Task: estimate the revM11 result for Sc$_{3}$InO$_{6}$ [P$\bar{3}$m1].
Answer: calculated min. direct gap 9.910 eV

Q: What does AM05 give for Ti2Al [P63/mmc]?
A: The electronic density of states near the Fermi level (within about 0.2 eV) is 1.131 states/eV per atom.

Task: estimate the SCAN result for Ir$_{7}$Sn [Fm$\bar{3}$m].
Answer: formation enthalpy 0.07 eV/atom

Q: What does SevenNet-l3i5 (machine-learned potential) give for Y$_{6}$Al$_{2}$N [Fm$\bar{3}$m] (remark: without LO-TO splitting)?
A: The highest Γ-point phonon frequency is 352 cm^-1.

Q: What does DFT (PBEsol) give for InBNP [P3m1] (under an applied pressure of 5 GPa)?
A: The min. optical phonon freq. at Γ (imag. as negative) is 124.0 cm^-1.

Q: What does SCAN give for KRbMg2Bi2 [P4mm]?
A: The volume is 34.8 Å³ per atom.

Q: What does DFT (PBEsol) give for ordered Ge$_{0.25}$Si$_{0.75}$ [P3m1]?
A: The min. optical phonon freq. at Γ (imag. as negative) is 82.16 cm^-1, the κ$_{l}$,avg (300 K) is 63.44 W m-1 K-1, the lattice contribution to the thermal conductivity normal to the c axis at 300 K is 71.34 W m-1 K-1 and the lattice thermal conductivity (κ$_{xx}$ + κ$_{yy}$ + κ$_{zz}$)/3 at 300 K with one isotope per element is 71.16 W m-1 K-1.
Measurements on Ge0.25Si0.75 (alloy, amorphous) find a thermal conductivity of 0.76 W/(m K) (298 K, cross-plane, sputtered film) and a thermal conductivity of 0.76 W/(m K) (298 K, sputtered film, out-of-plane).

Task: estimate the PET-MAD-S 1.6 (machine-learned potential) result for PdSiF$_{6}$ [R$\bar{3}$m].
Answer: formation enthalpy -2.37 eV/atom

Task: estimate the r2SCAN meta-GGA result for Mg5S3SeTe [Imm2] (at 0.5 GPa).
Answer: a-axis lattice constant 4.164 angstrom, lattice parameter b 4.165 angstrom, lattice parameter c 28.96 angstrom, theoretical density 2.806 g/cm³, average distance from each atom to its closest neighbor 2.505 angstrom and shortest Te–X distance (X in the first shell) 2.728 angstrom

Task: estimate the DFT (PBEsol) result for Sr$_{4}$MgTe$_{5}$ [R$\bar{3}$m].
Answer: elastic modulus C$_{13}$ 27.29 GPa, elastic modulus C$_{33}$ 61.20 GPa, elastic modulus C$_{44}$ 28.45 GPa, Poisson's ratio from the Hill-averaged bulk and shear moduli 0.266, longitudinal wave speed c$_{L}$ in a polycrystal 3.646 km s⁻¹ and transverse sound velocity v$_{t}$ of the polycrystalline aggregate 2.059 km s⁻¹

Q: What does DFT (PBEsol) give for GaSb [Fm-3m] (remark: without LO-TO splitting)?
A: The highest Γ-point phonon frequency is 126 cm^-1.
In the lab, GaSb (F-43m) shows a highest zone-centre phonon of 226 cm⁻¹ (by Raman scattering, on a bulk sample).

Task: estimate the DFT-LDA result for MgCdHgMnO$_{4}$ [Cm] (at the lattice parameters of MgCdHgZnO$_{4}$).
Answer: net magnetic moment μ 0.58 μB/atom

Task: estimate the r2SCAN meta-GGA result for MgRuO$_{4}$ [Pnc2] ((001) biaxial strain, ε$_{∥}$ = +1.6%, ε$_{⊥}$ = 0).
Answer: min. optical phonon freq. at Γ (imag. as negative) 126.0 cm^-1

Task: estimate the optB88-vdW result for BTe [R$\bar{3}$m].
Answer: calculated bandgap energy 1.39 eV

Task: estimate the DFT (PBEsol) result for ordered Hf$_{0.5}$Ti$_{0.5}$GeC$_{2}$ [P3m1] (at the lattice parameters of HfTiSi$_{2}$C$_{4}$).
Answer: min. optical phonon freq. at Γ (imag. as negative) 17.09 cm^-1

Q: What does BEEF-vdW give for KGaTe$_{2}$ [I4/mcm]?
A: The CBM effective mass is 0.30 m_e.

Q: What does DFT-LDA give for BaCa3Se4 [P4/mmm] (at 2 GPa)?
A: The volume is 26.2 Å³ per atom.

Task: estimate the HSE06+D3(BJ) result for Te$_{2}$O$_{3}$F$_{2}$ [P$\bar{1}$] ((001) biaxial strain, ε$_{∥}$ = +2%, ε$_{⊥}$ = 0) (remark: without LO-TO splitting).
Answer: highest Γ-point phonon frequency 768 cm^-1

Task: estimate the DFT (PBEsol) result for Ba5Nb4O15 [P-3m1].
Answer: formation enthalpy -3.02 eV/atom

Q: What does HSE06 hybrid DFT give for K$_{2}$GaH$_{5}$ [P4/mmm]?
A: The CBM effective mass is 0.41 m_e.

Q: What does r2SCAN meta-GGA give for RuPt$_{3}$ [I4/mmm]?
A: The calculated bandgap energy is 0.00 eV.

Q: What does DFT (PBEsol) give for BaPtSnSi$_{2}$ [I4mm]?
A: The formation enthalpy is -0.67 eV/atom.

Q: What does DD-r²SCANH give for Mg$_{2}$Ga$_{2}$S$_{5}$ [P$\bar{3}$m1]?
A: The calculated bandgap energy is 3.13 eV.

Q: What does MACE-MPA-0 (machine-learned potential) give for ordered ScPt$_{2}$Zn$_{0.5}$Cd$_{0.5}$ [Cmmm]?
A: The formation enthalpy is -0.92 eV/atom.

Q: What does r2SCAN meta-GGA give for TiNb$_{2}$Al$_{9}$ [Fmmm]?
A: The λ$_{e}$-ph is 0.153 and the conduction-electron mean free path at 300 K is 14.60 nm.

Task: estimate the HSE06 hybrid DFT result for Rh6GaSn [Cmmm].
Answer: electronic density of states near the Fermi level (within about 0.4 eV) 0.630 states/eV per atom, frequency of the highest optical mode at Γ in the computed cell 247.4 cm^-1 and energy of mixing ΔE$_{mix}$ (reference states: Rh$_{3}$Sn and Rh$_{3}$Ga, both in space group I4/mmm) 12.26 meV per atom

Q: What does DFT (PBEsol) give for Ba$_{2}$AgSbO$_{6}$ [I4/m]?
A: The compression modulus is 111 GPa.

Q: What does DFT (PBEsol) give for CdAlSbSe [R3m] (at the lattice parameters of CdAlSbS)?
A: The min. optical phonon freq. at Γ (imag. as negative) is 33.88 cm^-1.

Q: What does MS1 give for LuSc2S3 [P-3m1]?
A: The calculated bandgap energy is 0.00 eV.

Task: estimate the DFT (PBEsol) result for Cd$_{3}$AlGa$_{2}$Sb$_{3}$Te$_{3}$ [Cm].
Answer: formation enthalpy -0.22 eV/atom

Task: estimate the r2SCAN meta-GGA result for TiSe [Pm-3m].
Answer: λ$_{e}$-ph 0.414 and conduction-electron mean free path at 300 K 6.323 nm

Q: What does r2SCAN meta-GGA give for IrCu$_{2}$Zn [I4/mmm] (at the lattice parameters of IrRh$_{2}$Zn)?
A: The e-ph resistivity at 300 K (I ∥ ab) is 14.57 μΩ cm, the phonon-limited electrical resistivity ρ$_{c}$ at 300 K is 17.20 μΩ cm, the λ$_{e}$-ph is 0.286 and the conduction-electron mean free path at 300 K is 7.836 nm.